Calculated properties

Compound	Space group	measured	Theory	Calculated VBM–CBM gap [eV]
Sn5MgCa4F30	P-1, no. 2	-	HSE06	7.7
Hf2Y3RbO9	P2_1/m, no. 11	-	PBEsol	3.6
WMgNaN3	Pca2_1, no. 29	-	HSE06	3.6
Hf3Sc2GeSe10	P-1, no. 2	-	r2SCAN	1.1
Sr9As16Te9	Pmn2_1, no. 31	-	r2SCAN+rVV10	0.6
PbS	P-1, no. 2	PbS (NaCl type, Fm-3m): band gap 0.42 eV (300 K, direct)	HSE06	1.7
Zn3Te2Se	I-4m2, no. 119	-	HSE06	2.0
SrAu2O4	I41/a	-	HSE06	3.2
ordered Sc0.125Al0.875N	Cm, no. 8	-	HSE06	5.4
CrCdO4	Pmn2_1, no. 31	-	r2SCAN+U	2.6
sanbornite (BaSi2O5)	-	-	HSE06	6.6
RbI	Cmcm, no. 63	RbI (rocksalt, Fm-3m): band gap 6.1 eV	HSE06	4.6